Task: estimate the rSCAN result for tetragonal Sc2Rh4ZnAl intermetallic (space group P4/mmm).
Answer: calculated band gap 0.00 eV

Q: What does DFT (r2SCAN) give for K4Li2AlGaP4 (space group I222) (-0.75% biaxial strain in the (001) plane)?
A: The average volume per atom is 22.8 Å3/atom.

Task: estimate the GAM result for tetragonal Ni4Si (nickel silicide) (space group P4/nmm).
Answer: D(E) averaged from about 0.2 eV below to about 0.2 eV above EF 1.114 states/eV per atom, near-EF spin polarization -55.55 % and largest atomic spin magnetic moment 0.419 μ_B

Task: estimate the hybrid DFT (HSE06) result for Ca2Pt2GaSn3 (space group Cm) (at 1.5 GPa).
Answer: D(E) averaged from about 0.2 eV below to about 0.2 eV above EF 0.274 states/eV per atom

Q: What does PET-OMAD-S (machine-learned potential) give for monoclinic Na6AsPS8 (space group Pm) ([001] axis strained uniaxially by -1%)?
A: The average volume per atom is 26.3 Å3/atom.

Task: estimate the SCAN result for elpasolite Cs2KGaF6.
Answer: calculated band gap 7.23 eV

Q: What does LAK give for cubic Ag3Sn intermetallic (space group Fm-3m)?
A: The calculated band gap is 0.00 eV.
Measurements on Ag3Sn (Pmmn) find a band gap of 0 eV (a metal, no gap).

Q: What does DFT (PBEsol) give for alpha-bismuth ferrite (sheared by +4.5% between the [1-100] and [0001] axes)?
A: The magnetization M is 0.00 Bohr magnetons per atom.
Experiment gives BiFeO3 (perovskite) a saturation moment per atom of 0.01 μB (in a saturating field, 5 K, weak ferromagnetism of canted antiferromagnet, epitaxial film, SQUID magnetometry).

Q: What does DFT (r2SCAN) give for rhombohedral SrRhF6 (strontium rhodium fluoride) (space group R-3m) (remark: doubtful: it includes the strain energy of another functional's geometry)?
A: The ΔEf is -2.71 eV atom⁻¹.

Task: estimate the DFT (r2SCAN) result for MnP-type iridium monosilicide (space group Pnma).
Answer: average volume per atom 14.2 Å3/atom
Experiment gives it a volume of 13.99 Å³/atom (diffraction).

Q: What does hybrid DFT (HSE06) give for tetragonal LiYbTe2 (lithium ytterbium telluride) (space group P4/mmm)?
A: The total-energy difference E − E(ordered R-3m) is 105.5 meV atom⁻¹.

Q: What does DFT (r2SCAN) give for orthorhombic Zn2PN3 (space group Cmc2_1) ([100] axis strained uniaxially by -1.2%)?
A: The harmonic mean of the directional hole effective masses is 0.846 m₀, the energy relative to the unstrained structure is 1.345 meV atom⁻¹ and the applied uniaxial stress (σ > 0 for tension) is -3.388 GPa.

Q: What does HSE06+D3 give for cubic carbon dioxide (space group Pa-3) (at 0.5 GPa)?
A: The electron effective mass m* is 0.70 m₀.

Task: estimate the DFT (PBEsol) result for TiSnO4 (space group P212121).
Answer: calculated lowest direct bandgap 2.752 eV

Q: What does M08-SO give for hexagonal InB2N3 (space group P6_3/m)?
A: The calculated band gap is 5.53 eV.

Q: What does PBEsol+DMFT give for tetragonal TiNbV2N4 (titanium niobium vanadium nitride) (space group P4/mmm)?
A: The calculated band gap is 0.00 eV.

Task: estimate the HSE12s result for rhombohedral CoIn2TiO6 (cobalt indium titanium oxide) (space group R3).
Answer: calculated band gap 3.59 eV

Q: What does hybrid DFT (HSE06) give for monoclinic Au4BSi (space group C2/m)?
A: The average volume per atom is 17.0 Å3/atom.

Q: What does DFT (PBEsol) give for ZnY2Cu2 (space group P4/mbm)?
A: The B0 is 78 GPa.

Q: What does r2SCAN+SOC give for PtPdLiGa (space group P4mm)?
A: The D(E) averaged from about 0.2 eV below to about 0.2 eV above EF is 0.269 states/eV per atom and the average Fermi velocity is 6.988 10⁵ m/s.

Q: What does TM give for WTiV2O8 (space group Cm) (remark: doubtful: it includes the strain energy of another functional's geometry)?
A: The ΔEf is -2.44 eV atom⁻¹.

Q: What does optB88-vdW give for trigonal Sr3NiBi2O9 (strontium nickel bismuth oxide) (space group P-3m1)?
A: The D(E) averaged from about 0.4 eV below to about 0.4 eV above EF is 0.225 states/eV per atom.

Task: estimate the GW (G0W0@PBE) result for cubic YPb3 intermetallic (space group Pm-3m) (remark: doubtful).
Answer: D(E) averaged from about 0.2 eV below to about 0.2 eV above EF 0.566 states/eV per atom and average Fermi velocity 5.689 10⁵ m/s

Q: What does DFT (PBEsol) give for orthorhombic Rh3NiAl6 intermetallic (space group Amm2)?
A: The ΔEf is -0.78 eV atom⁻¹.